DFT results

Ta₄C₂Se₂TeS (space group Cm) by r2SCAN+D3(BJ) => calculated band gap E_g 0.00 eV
Pt₂B (space group P6₃/mmc), (0001) plane strained biaxially by +2.25%, remaining dimensions unchanged by HSE06 => calculated band gap E_g 0.00 eV
Ga₅P₂As₂Sb (space group R3m), at 1.5 gigapascals by r2SCANh => calculated band gap E_g 0.75 eV
PdHf (space group Pmma) by PBEsol => calculated band gap E_g 0.00 eV
Al2S3 (space group I41md) by PBEsol0 => calculated band gap E_g 4.85 eV [measured: Al2S3 (wurtzite): band gap = 4.1 eV (298 K)]
SnMoSSe₃ (space group P3m1), at 1.5 gigapascals by r2SCAN+rVV10 => calculated band gap E_g 0.00 eV
Ru₂ZrHfSb₂ (space group P4̄m2), -1.2% axial strain in the [110] direction by LAK => calculated band gap E_g 0.00 eV
silicon monotelluride (space group Cmc2₁) by HSE06 => calculated band gap E_g 1.02 eV [measured: SiTe (amorphous): optical gap = 1.24 eV (mobility edge to mobility edge transition, pump-probe reflectivity)]
chalcopyrite copper aluminium ditelluride, at 1 gigapascals by DD-r2SCANH => calculated band gap E_g 2.21 eV [measured: CuAlTe2 (I-42d) at ambient pressure: band gap = 2.06 eV]
ZnSc₆GeN₈ (space group P4̄2m) by GW (G0W0@HSE06) => calculated band gap E_g 3.13 eV
Pd₂PtTi (space group P4/mmm), fixed HfPtPd₂ cell by HSE12 => calculated band gap E_g 0.00 eV
MnFe2In3 (space group P4/mmm) by r2SCAN => calculated band gap E_g 0.00 eV
AuAg₃Se₂ (space group R3̄c), fixed Na₃AuSe₂ cell by ωB97X => calculated band gap E_g 5.51 eV [measured: unstrained AuAg3Se2 (I4132): band gap = 0.9 eV (powder, diffuse reflectance)]
CaZn3S2Se2 (space group R3m) by LDA => calculated band gap E_g 1.11 eV
ordered Zn₀.₅Cd₀.₅O (space group P4/mmm), +1.2% axial strain in the [001] direction by PBEsol+U => calculated band gap E_g 0.00 eV
InCd₂NaSe₃S (space group Cm), fixed NaCd₂GaSe₃S cell by HSE06 => calculated band gap E_g 2.10 eV
TiBaN₂ (space group P4/nmm) by HSE06 => calculated band gap E_g 1.79 eV
Ir₂Mg (space group Fd3̄m) by r2SCAN => calculated band gap E_g 0.00 eV
Nb₂V (space group I4/mmm), fixed VW₂ cell by HSE06 => calculated band gap E_g 0.00 eV
Ag₂K₃CsSb₂ (space group Pm) by HSE06 => calculated band gap E_g 1.56 eV
In₂MnS₂Se₂ (space group P1), fixed MnGa₂S₂Se₂ cell by M08-HX => calculated band gap E_g 4.38 eV
SrCaNCl (space group P63mc) by HSE12s => calculated band gap E_g 3.37 eV
Al₂CuPt₂Ru (space group P4̄m2) by HSE06 => calculated band gap E_g 0.00 eV
WPtNi (space group I4mm) by r2SCAN => calculated band gap E_g 0.00 eV
Ru5Pt3 (space group Amm2) by HSE06 => calculated band gap E_g 0.00 eV
rock-salt MgSe (space group Fm-3m), +5.4% shear strain between [110] and [001] by GW (G0W0@PBE) => calculated band gap E_g 2.65 eV [measured: unstrained MgSe (zincblende, F-43m): band gap = 4.0 eV]
HfGeO4 (space group I41/a) by PBE0@PBE => calculated band gap E_g 6.99 eV
SnGe5N8 (space group Pm) by HSE06 => calculated band gap E_g 3.11 eV
CaTl2I4 (space group C2/m), -3.6% uniaxial strain along [010] by HISS => calculated band gap E_g 3.36 eV
KCsH₂O₂ (space group P1) by DD-RSH-CAM => calculated band gap E_g 7.62 eV
SrCa2F6 (space group P-31m) by B3LYP+SOC => calculated band gap E_g 9.05 eV
MgBeAsH (space group P3m1) by HSE06 => calculated band gap E_g 0.00 eV